r2SCAN+rVV10 predicts that radium dibromide in P-62m has a total magnetic moment per atom of 0.0 μ_B/atom.
r²SCAN predicts that K3CuF5 in P-1 has a formation energy of -2.6 eV atom⁻¹.
r²SCAN predicts that Cs3TaSnSb4 in P2_1 has a formation energy of -0.3 eV atom⁻¹.
vdW-DF-cx gives body-centered tetragonal boron nitride a volume of 6 Å³ per atom. Experimentally, BN (F-43m) has a volume of 5.91 Å³/atom (diffraction).